Computed values

## rhombohedral MnSe<sub>8</sub>W<sub>3</sub> (space group R-3m)
rev-vdW-DF2 results
mean density of states in a window of roughly ±0.4 eV centred on E<sub>F</sub>: 0.539 states/eV per atom
spin polarization near E<sub>F</sub>: 25.05 %
largest local magnetic moment (spin contribution): 2.366 Bohr magnetons

## monoclinic CrO<sub>6</sub>SbSr<sub>2</sub> (space group C2/m), 120° spiral spin structure
HSE06 results
computed E<sub>gap</sub>: 3.4 eV

## CuZrN2 (space group P3m1)
RPA@r2SCAN results
formation energy from the elements: -0.6 eV per atom

## rhombohedral butter of arsenic (AsCl<sub>3</sub>) (space group R-3)
LDA results
volume per atom: 25 A^3/atom

## tetragonal Al<sub>3</sub>Co<sub>3</sub>CuW (space group P4mm)
PBEsol results
mean density of states in a window of roughly ±0.2 eV centred on E<sub>F</sub>: 0.898 states/eV per atom
spin polarization near E<sub>F</sub>: -39.98 %
largest local magnetic moment (spin contribution): 1.657 Bohr magnetons

## hexagonal AuCoIn<sub>4</sub>La<sub>12</sub> (space group P-62m)
PBEsol results
volume per atom: 30 A^3/atom

## tetragonal cadmium metaborate (CdB<sub>2</sub>O<sub>4</sub>) (space group I4/m), [001] axis strained uniaxially by -3.6%
HSE06 results
electron effective mass m*: 0.63 m0

## Fe14AlSi (space group Cmmm)
WC results
computed E<sub>gap</sub>: 0.0 eV

## ZrCo2In (space group Fm-3m)
RPA@PBEsol results
remark: doubtful: it includes the strain energy of another functional's geometry
formation energy from the elements: -0.3 eV per atom

## hexagonal In<sub>2</sub>IrMg<sub>4</sub>Pt (space group P-6m2)
r2SCAN results
elastic constant C<sub>33</sub>: 140.4 GPa
elastic constant C<sub>44</sub>: 23.49 GPa
Poisson's ratio (Hill): 0.347
polycrystalline P-wave velocity: 4.191 km/s
transverse sound velocity v<sub>t</sub> of the polycrystalline aggregate: 2.029 km/s
Debye temperature from elastic constants: 252.5 K

## ZrTi2Pt3Si3 (space group P3m1), -2% biaxial strain in the (0001) plane
M08-SO results
computed E<sub>gap</sub>: 3.7 eV

## ZrNbMo2Cr4C4 (space group I4mm), at 5 GPa
r2SCAN+SOC results
volume per atom: 11 A^3/atom

## monoclinic C<sub>10</sub>H<sub>8</sub>Br<sub>2</sub>Fe (space group P2<sub>1</sub>), at p = 1 GPa
rVV10 results
volume per atom: 11 A^3/atom
measured: C10H8Br2Fe (P21) at ambient pressure: volume = 11.53 Å³/atom (100 K, diffraction)

## orthorhombic Br<sub>2</sub>Li<sub>5</sub>N (space group Immm), +1.5% equibiaxial strain in (001)
HSE06 results
computed E<sub>gap</sub>: 3.3 eV

## tetragonal ClEuF (space group P4/nmm)
PBEsol+SOC results
net spin moment: 2.3 μB/atom

## monoclinic As<sub>3</sub>Lu<sub>3</sub>P<sub>2</sub>SbSc<sub>3</sub> (space group Cm)
OFR2 results
remark: doubtful: it includes the strain energy of another functional's geometry
formation energy from the elements: -1.5 eV per atom